| compound | space group | method | result | measured |
|---|---|---|---|---|
| Ba(N3)2 | P2_1/m | HSE06 hybrid DFT | theoretical E_g^dir 5.09 eV; theoretical band gap including spin-orbit coupling 5.09 eV | - |
| Sc2S2ICl | Pmm2 | HSE06 hybrid DFT | theoretical E_g^dir 2.67 eV; theoretical band gap including spin-orbit coupling 2.48 eV; theoretical minimum vertical band gap in the presence of SOC 2.56 eV | - |
| ZnNiTi(PO4)3 | R3c | HSE06 hybrid DFT | theoretical E_g^dir 0.86 eV | - |
| NaGd2CuS4 | Cmcm | HSE06 hybrid DFT | theoretical E_g^dir 1.98 eV | - |
| Na2CeBr6 | P-31c | HSE06 hybrid DFT | theoretical E_g^dir 2.66 eV; theoretical band gap including spin-orbit coupling 2.45 eV; theoretical minimum vertical band gap in the presence of SOC 2.45 eV | - |
| Sr2MgWO6 | I4/m | HSE06 hybrid DFT | theoretical E_g^dir 4.50 eV; theoretical band gap including spin-orbit coupling 4.47 eV; theoretical minimum vertical band gap in the presence of SOC 4.48 eV | optical gap 3.6 eV (at room temperature, from the onset of optical absorption), band gap 3.6 eV (powder, diffuse reflectance) |
| KHgAsO4 | I-4 | HSE06 hybrid DFT | theoretical E_g^dir 3.70 eV; theoretical band gap including spin-orbit coupling 3.40 eV; theoretical minimum vertical band gap in the presence of SOC 3.66 eV | - |
| C8H8CuN14O4 | P2_1/c | HSE06 hybrid DFT | theoretical E_g^dir 4.40 eV | - |
| RhSi2O(PO4)3 | P321 | HSE06 hybrid DFT | theoretical E_g^dir 4.38 eV; theoretical band gap including spin-orbit coupling 4.37 eV | - |
| RbNbCl6 | R-3 | HSE06 hybrid DFT | theoretical E_g^dir 3.37 eV; theoretical band gap including spin-orbit coupling 3.31 eV | - |
| Pd3As2S8 | P-3m1 | r2SCAN+rVV10 | theoretical E_g^dir 1.35 eV | - |
| RbTlSiSeS2 | C2/m | r2SCAN+rVV10 | theoretical E_g^dir 2.74 eV; theoretical band gap including spin-orbit coupling 2.36 eV | - |